DFT results

[DFT-PBE] ZrTiN2 (P4/mmm), ε_[001] = +3%, uniaxial: calculated bandgap = 0.00 eV
[DFT-r2SCAN] ScInN2 (P3m1), -3% equibiaxial strain in (0001), other strain components zero: calculated bandgap = 1.99 eV
[DFT (LDA)] ZrSnSSe3 (P3m1), +1% equibiaxial strain in (0001): calculated bandgap = 0.27 eV
[DFT-PBEsol] TiHfCN (P4/mmm), ε_[001] = +1.6%, uniaxial: calculated bandgap = 0.00 eV
[DFT (LDA)] KBBF (KBe2BO3F2): calculated bandgap = 5.71 eV; vs experiment: optical gap = 9.7 eV (7 K, lowest)
[DFT-PBEsol] MoAl5 (P6322), ε_[0001] = +1%, uniaxial: calculated bandgap = 0.00 eV
[DFT-HSE06] AlBN2 (Amm2): calculated bandgap = 3.84 eV
[optB88-vdW] W2Se3S (Cm), +1.5% biaxial strain in the (100) plane: calculated bandgap = 0.84 eV
[HSE06@PBE] Sb2S3, isolated sheet: calculated bandgap = 1.82 eV
[DFT-PBE] Y2GeSiO7 (Cm): calculated bandgap = 4.41 eV
[DFT-PBEsol] MnVAs2Br2 (Pm), strained +3% in shear between [010] and [001]: calculated bandgap = 0.00 eV
[DFT-r2SCAN] SnV2CGe2 (I-4m2): calculated bandgap = 0.00 eV
[DFT-HSE06] baddeleyite TiO2: calculated bandgap = 3.77 eV; vs experiment: TiO2 (tetragonal): band gap = 3.05 eV
[DFT-PBEsol] NiAl2B6 (R-3m): calculated bandgap = 0.00 eV
[DFT-PBE] Ag3Cu3Sn2 (Pmm2), -0.5% equibiaxial strain in (001): calculated bandgap = 0.00 eV
[DFT-r2SCAN] KI (Fm-3m), -1.5% strain along the [110] axis, no transverse cell relaxation: calculated bandgap = 4.64 eV; vs experiment: unstrained KI (rocksalt, Fm-3m): band gap = 6.2 eV